Computed values

Compound & Space group & Theory & Energy of formation [eV per atom] & expt. \\
\hline
alpha-moly disilicide & - & r²SCAN & -0.47 & formation enthalpy -31.48 kcal/mol (298 K) \\
K4MgP14 & P-1 & r²SCAN & -0.44 & - \\
CuGe$_{3}$Si & No. 164 & SCAN & 0.03 & - \\
Cs2Ge2O3 & I213 & r²SCAN+rVV10 & -1.62 & - \\
MgGeSe$_{3}$ & No. 12 & r²SCAN & -0.68 & - \\
orthorhombic barium silicide & - & r²SCAN & -0.46 & formation enthalpy -140 kJ/mol (powder, Knudsen effusion vapour pressures) \\
PtTeSe & No. 156 & vdW-DF3-opt2 & -0.38 & - \\
Mn$_{2}$MoGe & No. 139 & r²SCAN+rVV10 & -0.07 & - \\